First-principles data

* kesterite-type copper zinc tin sulfide, -1.2% biaxial strain in the (001) plane: PET-OMat-S (machine-learned potential) mean atomic volume 20.2 Å^3/atom [expt.: unstrained Cu2ZnSnS4 (I-4): volume = 20.02 Å³/atom (293 K, diffraction)]
* D019 WCo3, -2% uniaxial strain along [0001]: r²SCAN mean atomic volume 11.2 Å^3/atom [expt.: unstrained WCo3 (P63/mmc): volume = 11.69 Å³/atom (diffraction)]